Q: What does r2SCAN give for orthorhombic CuCa2O3 [#71] (biaxially strained by -1% in the (100) plane)?
A: The volume is 12.2 Å³/atom.
Experimentally, unstrained CuCa2O3 (Immm) has a volume of 12.56 Å³/atom (diffraction).

Q: What does HISS+SOC give for monoclinic AlAsO4 [#4] (remark: without LO-TO splitting)?
A: The highest zone-center phonon is 1148 cm-1.

Q: What does PBEsol give for tetragonal AlRhRuTi [#99] (remark: without LO-TO splitting)?
A: The highest zone-center phonon is 400 cm-1.

Q: What does vdW-DF3-opt1 give for tetragonal InCdIr4Sr4Si2 [#107]?
A: The formation energy is -0.51 eV/atom.

Q: What does PBEsol give for orthorhombic Ni3S [#63]?
A: The lowest optical phonon at the zone centre (negative if imaginary) is 97.84 cm⁻¹.

Task: estimate the HSE06 result for rhombohedral Al2MgGeO6 [#146].
Answer: calculated band gap 6.43 eV

Task: estimate the LDA result for triclinic Bi2InTe [#2].
Answer: calculated band gap 0.00 eV

Q: What does PBEsol give for rhombohedral Al7P2As3Sb2 [#160]?
A: The formation energy is -0.34 eV/atom.

Task: estimate the HSE06 result for monoclinic Zn2Cd3Se4Te [#8] (at p = 6 GPa).
Answer: lowest optical phonon at the zone centre (negative if imaginary) 30.45 cm⁻¹

Task: estimate the r2SCAN result for tetragonal Cu2TaTiGe4 [#99].
Answer: resistivity from phonons at 300 K (in the basal plane) 13.55 μΩ cm, resistivity from phonons at 300 K (along c) 56.93 μΩ cm, electron-phonon coupling constant λ 0.159 and electrons' mean free path at 300 K 17.20 nm

Task: estimate the HSE06 result for CsRb2Bi [Fm-3m].
Answer: density 4.477 g/cm³, mean distance to the nearest neighbour 3.953 Å, lattice constant a 9.129 Å and mean distance from the Bi site to its 8 nearest neighbours 3.953 Å

Q: What does DD-RSH-CAM give for triclinic AuCaF5 [#2] (biaxially strained by -1% in the (001) plane)?
A: The calculated band gap is 8.88 eV.

Task: estimate the HSE06 result for Rb3Al2GaBi3H3 [R3] (+3% uniaxial strain along [1-100], other dimensions held) (remark: doubtful: two programs disagree under PBEsol).
Answer: shortest distance from H to its first shell of neighbours 1.645 Å and longest distance from H to its first shell of neighbours 1.655 Å

Q: What does LDA give for tetragonal AuAg2MnS4 [#121] (biaxially strained by +0.5% in the (001) plane)?
A: The magnetic moment is 0.25 μB/atom.

Q: What does r2SCAN give for In5AsP2SO2 [Pmm2]?
A: The formation energy is -0.67 eV/atom.

Task: estimate the HSE06 result for cubic CoV [#221] (using the VRu cell parameters) (remark: without LO-TO splitting).
Answer: highest zone-center phonon 242 cm-1

Q: What does BEEF-vdW give for Ti2S2SeTe [P3m1]?
A: The elastic constant C33 is 12.05 GPa, the elastic constant C44 is 4.66 GPa and the Poisson's ratio (Hill average) is 0.195.

Q: What does HSE06 give for Cu3NCl2I [Pm]?
A: The magnetic moment is 0.20 μB/atom.

Q: What does GAM give for rhombohedral Sc2Mg3O6 [#160] (remark: doubtful: it includes the strain energy of another functional's geometry)?
A: The formation energy is -2.57 eV/atom.

Q: What does SevenNet-l3i5 (machine-learned potential) give for Sc2In2S [R-3m]?
A: The formation energy is -0.92 eV/atom.

Task: estimate the Hartree-Fock result for tetragonal LiRbTe [#129].
Answer: calculated band gap 8.51 eV

Q: What does LDA give for orthorhombic Al2Ga3AsSb4 [#44]?
A: The volume is 27.2 Å³/atom.

Task: estimate the HSE06 result for tetragonal Al4Ir5Ge [#123] (-2% strain applied along the [110] axis) (remark: doubtful).
Answer: energy relative to the unstrained cell 5.259 meV/atom

Task: estimate the PBEsol result for monoclinic Sn2PbCdS3Se [#6].
Answer: shear modulus (Hill average) 15.04 GPa, Young's modulus (Hill average) 40.12 GPa, Poisson's ratio (Hill average) 0.334, longitudinal speed of sound in a polycrystal 3.094 km/s, transverse speed of sound in a polycrystal 1.546 km/s and elastic Debye temperature 178.7 K